First-principles data

Compound & Space group & System & Functional & Remark & Result & measured \\
\hline
Al7AuCa2 & #99 & - & DFT (r2SCAN) & - & volume 20.4 Å³ per atom & - \\
orthorhombic SiSe2 & - & at p = 1 GPa & r2SCAN+D3(BJ) & - & lowest optical phonon at the zone centre (negative if imaginary) 63.42 cm⁻¹; mean lattice thermal conductivity at 300 K 6.353 W/(m K); mean lattice thermal conductivity at 300 K with a single isotope of each element 6.670 W/(m K) & - \\
In2AsPSe6Te2 & #1 & - & DFT (PBEsol) & doubtful & mean electronic relative permittivity 12.18; long-wavelength refractive index (mean over directions) 3.490 & - \\
ScYNa2Se2S2 & #10 & - & r2SCAN+D3(BJ) & doubtful: it includes the strain energy of another functional's geometry & energy of mixing from Na2YScSe4 and Na2YScS4 in the P2/m structure 4.665 meV/atom & - \\
MnBaSO & #11 & - & HSEsol & - & magnetic moment 0.00 μB per atom & - \\
Fe2AlGa3 & C2 & - & DFT (PBEsol) & doubtful & elastic Debye temperature 465.4 K & - \\
SnPt6Mg & #123 & - & MS2 & - & formation energy -0.53 eV per atom & - \\
Al4InP3As2 & #119 & - & PET-OMAD-S (machine-learned potential) & - & formation energy -0.45 eV per atom & - \\
CdTe & - & +2.25% shear deformation between [001] and [110] & DFT (PBEsol) & doubtful & mean electronic relative permittivity 9.071; mean lattice thermal conductivity at 300 K 6.543 W/(m K); mean lattice thermal conductivity at 300 K with a single isotope of each element 6.697 W/(m K); long-wavelength refractive index (mean over directions) 3.012 & unstrained CdTe (F-43m): thermal conductivity 6.28 W/(m K) (lattice part), refractive index 2.6724 (at 10000 nm, 300 K); unstrained CdTe (zincblende, F-43m): electronic permittivity 7.25 \\
As3AlN3Sb & #8 & - & DFT (PBEsol) & - & theoretical band gap 0.00 eV & - \\
GaIn3Mg2O8 & #166 & - & hybrid DFT (HSE06) & - & theoretical smallest direct gap 3.633 eV & - \\
Bi4Zr4ZnMg3 & #107 & - & hybrid DFT (HSE06) & - & density of states within about 0.4 eV of the Fermi level 0.343 states/eV per atom & - \\
AgCaSrP & #216 & - & DFT (PBEsol) & - & lowest optical phonon at the zone centre (negative if imaginary) 89.63 cm⁻¹ & - \\
Cd3BeTe4 & #121 & - & DFT (PBEsol) & - & bulk modulus 46 GPa & - \\
LuY3Ba4O10 & #8 & - & B3LYP+SOC & - & energy of mixing from Ba2Lu2O5 and Ba2Y2O5 in the Ima2 structure -3.063 meV/atom & - \\
Ag2RuW & #63 & - & PET-MAD-S 1.6 (machine-learned potential) & without LO-TO splitting & highest zone-center phonon 238 cm⁻¹ & - \\